DFT results

| Compound | Symmetry | System | lab value | Method | Volume [Å³ per atom] |
|---|---|---|---|---|---|
| HfRhPdAg | #47 | - | - | r2SCAN meta-GGA | 16 |
| Zn$_{2}$InGaP$_{2}$O$_{2}$ | #6 | 1 + 1 superlattice | - | MACE-MPA-0 (machine-learned potential) | 17 |
| Mg$_{2}$ScN | #166 | - | - | DFT (PBEsol) | 17 |
| VPdPt | #59 | 2 + 2 superlattice | - | DFT-LDA | 14 |
| PtSiGe | #123 | 2 + 2 superlattice | - | r2SCAN meta-GGA | 17 |
| Cs2Au2TeSe | C2/m | 2 + 2 superlattice | - | HSE06 hybrid DFT | 42 |
| NiPtZn$_{6}$ | #129 | 2 + 2 superlattice | - | DFT (PBEsol) | 13 |
| Cu6InSn | P4/nmm | 2 + 2 superlattice | - | DFT (PBEsol) | 14 |
| aluminium niobate (AlNbO$_{4}$) | #227 | - | - | HSE06 hybrid DFT | 12 |
| W2RhCo | P4/mmm | - | - | DFT (PBEsol) | 14 |
| Sc2C3N6 | C2/m | - | - | PET-OMAD-S (machine-learned potential) | 11 |
| CdHgAs4 | F222 | - | - | PET-OMAD-S (machine-learned potential) | 25 |
| NbWC$_{2}$ | #26 | 2 + 2 superlattice | - | DFT (PBEsol) | 11 |
| Hf2ZrScNb4 | Cmm2 | 1 + 1 superlattice | - | r2SCAN meta-GGA | 20 |
| Ta$_{5}$V$_{5}$Ru$_{2}$ | #47 | 1 + 1 superlattice | - | HSE06 hybrid DFT | 15 |
| cubic Laves phase NbCr$_{2}$ | - | - | volume 14.13 Å³/atom (diffraction) | revTPSS | 14 |